α-Co2Si by r2SCAN+D3 -> volume 10.3 A^3/atom; vs lab value: volume 10.89 Å³/atom (diffraction)
orthorhombic SrPbO3 by GGA-PBE -> lattice parameter a 6.100 angstrom, unit cell dimension b 8.462 angstrom, unit-cell parameter c 5.944 angstrom; vs lab value: a = 5.964, b = 8.32, c = 5.86 Å (diffraction, on the paper's own axes)
rock-salt YS (Fm-3m) by rev-vdW-DF2 -> K0 100 GPa; vs lab value: bulk modulus 93 GPa (powder, high-pressure energy-dispersive XRD)
B4C (Cm) by r2SCAN0 (remark: of the electrons alone, at long wavelengths) -> refr. index 2.52, birefringence δ 0.0296; vs lab value: B4C (trigonal, R-3m): refractive index 3.231 (at 589 nm)
MoPt2-type VPt2 (Immm) by GGA-PBEsol -> m_spin(V) 0.00 μ_B
KLuW2O8 (C2/c) by revPBE -> lattice parameter a 11.027 angstrom, unit cell dimension b 10.433 angstrom, unit-cell parameter c 7.715 angstrom, lattice angle β 131.60 deg; vs lab value: a = 10.576, b = 10.214, c = 7.487 Å (single crystal, single-crystal X-ray diffraction, on the paper's own axes)
olivine Mg2SiO4 by revPBE+D3 -> lattice parameter a 10.173 angstrom, unit cell dimension b 5.983 angstrom, unit-cell parameter c 4.769 angstrom; vs lab value: a = 10.192, b = 5.978, c = 4.752 Å (diffraction, on the paper's own axes)
LiCrGe2O6 (P2_1/c) by HSE06+D3 -> c33 185 GPa, c44 65.5 GPa, c66 74.4 GPa
Ni2SiO4 (Fd-3m) by r2SCAN+U -> orientation-averaged shear modulus G 110 GPa, effective isotropic Young modulus Y 283 GPa, isotropic Poisson ratio ν 0.289, c11 373 GPa, c12 150 GPa, c13 150 GPa; vs lab value: shear modulus 106 GPa (spinel, single crystal, 298 K), C11 366 GPa (spinel, single crystal, 298 K), C12 155 GPa (single crystal, 293 K, Brillouin spectroscopy); Ni2SiO4 (olivine, Pnma): Poisson's ratio 0.29 (single crystal, 298 K, Hill average of single-crystal constants, Brillouin scattering)
Bi2MoO6 (P21/c) by HSE06+D3 (remark: D3 may have made this false; of the electrons alone, at long wavelengths) -> refr. index 2.20, birefringence δ 0.0242
pseudo-hollandite TlCr5Se8, at the r2SCAN geometry by LC-ωPBE -> calculated VBM–CBM gap 4.88 eV
δ-TiH2 by HSE06 hybrid DFT -> heat of formation -0.53 eV per atom; vs lab value: formation enthalpy -144.4 kJ/mol, or -0.4987 eV/atom (powder, experimental value quoted from a compilation)
KB6 (Pm-3m) by PBE0 -> volume 10.6 A^3/atom
K2Au2SnS4 (P-1) by HSE06 hybrid DFT (remark: it relaxed far from the starting structure) -> lattice parameter a 7.928 angstrom, unit cell dimension b 10.060 angstrom, unit-cell parameter c 10.718 angstrom, unit cell angle ∠(b, c) 57.62 deg, lattice angle β 67.20 deg, lattice angle γ 54.11 deg
Heusler Ru2MnSi (Fm-3m) by r2SCAN meta-GGA -> lattice parameter a 5.890 angstrom; vs lab value: a = 5.887 Å (L21, 298 K)
spinel MnV2O4 by PBE0 -> volume 11.0 A^3/atom; vs lab value: volume 11.04 Å³/atom (diffraction)
Ni2TiIn (Fm-3m) by DFT-LDA -> heat of formation -0.41 eV per atom; vs lab value: formation enthalpy -114 kJ/mol (by high-temperature direct reaction calorimetry)
scheelite-type NaIO4 by r2SCAN meta-GGA -> volume 13.9 A^3/atom; vs lab value: volume 14.18 Å³/atom (diffraction)
CaMg2Bi2 (P-3m1) by r2SCANh -> heat of formation -0.74 eV per atom
Rb2CO3 (P21/c) by DFT-LDA -> heat of formation -2.01 eV per atom; vs lab value: formation enthalpy -269.6 kcal/mol (298 K)
zircon-type ErVO4 by HSEsol -> volume 12.6 A^3/atom; vs lab value: volume 13.17 Å³/atom (diffraction)
fluorite-type AuIn2 by BEEF-vdW -> K0 41 GPa
orthopyroxene MnGeO3 by GGA-PBEsol -> heat of formation -1.53 eV per atom
Be (P6_3/mmc) by revPBE (remark: without LO-TO splitting) -> top zone-centre optical mode 679 cm^-1